Crystal & Symmetry & Case & experiment & Method & Work function [eV] \\
\hline
Nb$_5$Si$_3$ (pentaniobium trisilicide) & I4/mcm, #140 & (310)-oriented surface & - & PBEsol & 4.09 \\
V2GaN & P63/mmc & (10-12) surface & - & r2SCAN+rVV10 & 3.89 \\
Cu$_3$BS$_4$(102) & I-42m, #121 & - & - & r²SCAN & 5.86 \\
Th$_2$MgGa$_2$(211) & P4/mbm, #127 & - & - & r²SCAN & 3.48 \\
Fe2TiAl & Fm-3m & (311) surface & - & r²SCAN & 3.77 \\
Sc$_5$O$_6$(001) & C2/m, #12 & - & - & r²SCAN & 3.25 \\
Gd & R-3m & (01-18) surface & Gd (P63/mmc): work function 3.1 eV & r²SCAN & 3.12 \\
ZrCdZn$_2$(111) & P4/mmm, #123 & - & - & r²SCAN & 3.90 \\
ZrTi2O & Cmmm & (100) surface & - & r²SCAN & 3.92 \\
RuO3 & P6322 & (10-10) surface & - & r²SCAN & 7.03 \\
Sc3Se & Cmcm & (130) surface & - & r²SCAN & 3.21 \\
Y$_2$InSn$_3$(131) & Cmmm, #65 & - & - & r²SCAN & 3.83 \\
Ti$_5$Rh$_6$Al(121) & Immm, #71 & - & - & LDA & 4.27 \\
Li$_3$LaPd$_2$(11-21) & P6/mmm, #191 & - & - & r²SCAN & 2.91 \\
HfNb2C2 & R-3m & (0001) surface & - & r²SCAN & 4.68 \\
Ge$_3$Te$_4$(01-18) & R-3m, #166 & - & - & r2SCAN+D4 & 4.56 \\